Simulation summary

Compound	Space group	Case	Functional	E_vac − E_F [eV]	measured
TiVTe4	P2/m	sheet, 2 layers	LDA	4.94	-
WC-type NbN	P-6m2	(11-20) surface, 4.4 Å film	PBE	3.77	NbN (phase not stated): work function = 3.92 eV
Mo2TiS4	C2/m	(010) facet, d_slab = 4.7 Å	r2SCAN	4.74	-
PtPdSi2	Pmc21	(010) surface, 6.1 Å film	rev-vdW-DF2	5.19	-
B2 AlNi	Pm-3m	(110) facet, d_slab = 10.2 Å	PBE	4.75	work function = 4.81 eV (CsCl structure (B2), (110) face, photoemission low-energy cutoff)
L12 FePd3	-	(111) facet, d_slab = 4.4 Å	PBEsol	5.14	-
PdTe	-	(11-20) film, about 10 Å thick, with Pt for the outermost Pd	PBEsol	4.82	-
rock-salt TaC	Fm-3m	(110) surface, 7.9 Å film	LDA	4.09	TaC (Fm-3m): work function = 3.7 eV (vacuum work function)
TiMoC	P3m1	(11-20) surface, 7.5 Å film	PBE	3.53	-
mitrofanovite Pt3Te4	R-3m	(10-11) surface, 10.3 Å film	PBEsol	4.80	-
ReMoS4	Pmma	two-dimensional crystal, 1L nanosheet	PBE+D3(BJ)	4.47	-
θ-TaN	P-6m2	(11-20) facet, d_slab = 4.4 Å	PBEsol	4.23	TaN (phase not stated): work function = 4.3 eV (film, approximate, gate metal)